Computed values

GeSe2 (I-42d, #122) / r²SCAN+D3(BJ) / calculated electronic band gap: 1.9 eV [lab value: GeSe2 (amorphous): optical gap 2.1 eV (298 K)]
(100) tetragonal InTe surface (I4/mcm, #140), slab thickness = 12.9 Å / DFT-LDA (remark: doubtful: it includes the strain energy of another functional's geometry) / surface energy σ: 0.3 J/m^2
(11-20) In2AsP surface (P3m1, #156), slab thickness = 4.2 Å / DFT-LDA / IP: 5.6 eV
InAlPSb (Cm, #8) / GGA-PBEsol / electron effective mass: 0.06 m_e
Zn4SO3 (P-43m, #215) / BLYP / ΔE_mix vs. F-43m ZnO and F-43m ZnS: 93.74 meV atom⁻¹ / Poisson's ratio νH in the Hill approximation: 0.331 / isotropic aggregate VP: 5.266 km/s / polycrystalline transverse sound velocity: 2.646 km/s / elastic-constant Debye temperature TD: 361.0 K
(110) CdAuSb surface (F-43m, #216), slab thickness = 9.4 Å / DFT-LDA / E_vac − EF: 4.4 eV
(010) VTiO4 surface (Pmn2_1, #31), slab thickness = 11.1 Å / r²SCAN / largest on-site spin moment: 1.050 Bohr magnetons
TiGeSi (C2/c, #15) / r²SCAN / volume per atom: 15 Å^3/atom
(0001) beta-Si3N4 surface, slab thickness = 7.3 Å / r²SCAN / calculated electronic band gap: 2.3 eV [lab value: bulk Si3N4 (amorphous): band gap 5.0 eV (approximate value)]
InGa2BP4 (P3m1), Sn substituting for In, 1 in 4 / PET-OMat-S (machine-learned potential) / energy of substitution: 0.2 eV
RuZrP (P31m, #157), neutral vacant P site (next to 6 Ru and 3 Zr), 27 atoms per supercell / r²SCAN / mean density of states in a window of roughly ±0.4 eV centred on EF: 0.425 states/eV per atom
Ti3SrBa2O9 (Pm, #6), neutral vacant Ti site (site 2 of 2), 30 atoms per supercell / r²SCAN / average outward displacement of the defect's nearest neighbors: 0.167 Å / maximum host-atom displacement Δr_max: 0.317 Å
(100) WTaN2 surface (Imm2, #44), slab thickness = 5.8 Å / GGA-PBE / nearest-neighbor distance averaged over all atoms: 2.106 Å / vertical distance between the film's topmost and bottommost nuclei: 4.208 Å / separation of the closest pair of atoms: 2.064 Å
Ga3PAsSb (P3m1, #156) / SevenNet-l3i5 (machine-learned potential) / c44: 26.35 GPa
In2Mg2Ba4Si3Ge (Fmm2, #42), neutral Mg interstitial, 24-atom supercell, referenced to the pure elements / GGA-PBEsol / formation enthalpy: 0.1 eV
(010) orthorhombic PtSi surface (Pnma, #62), slab thickness = 7.2 Å / DFT-LDA / E_vac − EF: 5.1 eV [lab value: PtSi (Pnma): work function 5.4 eV (approximate mid-value of reported values)]
(010) TaAlO4 surface (Pbcn, #60), slab thickness = 11.4 Å / PBE0@PBE / electron affinity: 2.7 eV
InBiSe3 (R3m, #160) / MACE-MPA-0+D3(BJ) (machine-learned potential) / volume per atom: 27 Å^3/atom
Ag, (001) film, roughly 10 angstroms thick / GGA-PBE / cell parameter a: 2.932 Å / nearest-neighbor distance averaged over all atoms: 2.909 Å / thickness between the outermost atoms: 8.226 Å
MgO (Fm-3m) / PW91 / volume per atom: 10 Å^3/atom [lab value: volume 9.35 Å³/atom (300 K, diffraction)]
Nb / GGA-PBEsol / cell parameter a: 3.267 Å / density ρ: 8.850 g/cc / nearest-neighbor distance averaged over all atoms: 2.829 Å / separation of the closest pair of atoms: 2.829 Å [lab value: a = 3.302 Å, density 8.57 g/cm³ (at STP)]
AlIn4P3As2 (R3m, #160), C atom occupying a P lattice site (next to 3 Al and 1 In), 11.1% C doping / GGA-PBEsol / cell parameter a: 4.081 Å / unit cell dimension c: 51.01 Å / average bond length at the dopant site (4 nearest neighbors): 2.112 Å / per-atom volume change ΔV/V0: -3.447 %
(11-20) TaTiC2 surface (R-3m, #166), slab thickness = 6.2 Å / PET-OMat-S (machine-learned potential) / surface energy σ: 3.3 J/m^2
ZrHfN2 (P-6m2, #187) / GGA-PBEsol / mean density of states in a window of roughly ±0.2 eV centred on EF: 0.260 states/eV per atom / Voigt–Reuss–Hill shear modulus: 165.0 GPa / modulus of elasticity (Hill average): 412.6 GPa / c11: 529.5 GPa / c12: 153.3 GPa / c13: 136.7 GPa